{"compound": "ordered PbS₀.₅Se₀.₅", "space_group": "Pmm2, No. 25", "system": "+0.5% uniaxial strain along [010]", "method": "PBE", "longest S–neighbour distance in the first coordination sphere [Å]": 3.221, "avg. transverse strain ε_T [%]": -0.055}
{"compound": "K₂Te₃ (dipotassium tritelluride)", "space_group": "Pnma, No. 62", "system": "+2.25% biaxial strain in the (001) plane", "method": "PBEsol", "V/N [A^3/atom]": 37, "experimental value": "unstrained K2Te3 (Pnma): volume = 37.70 Å³/atom (diffraction)"}
{"compound": "PbSiPAs", "space_group": "R3m, No. 160", "system": "at 2 GPa", "method": "rev-vdW-DF2", "V/N [A^3/atom]": 23}
{"compound": "Nb6PtAu", "space_group": "Pm-3", "method": "rSCAN", "theoretical VBM–CBM gap [eV]": 0.0}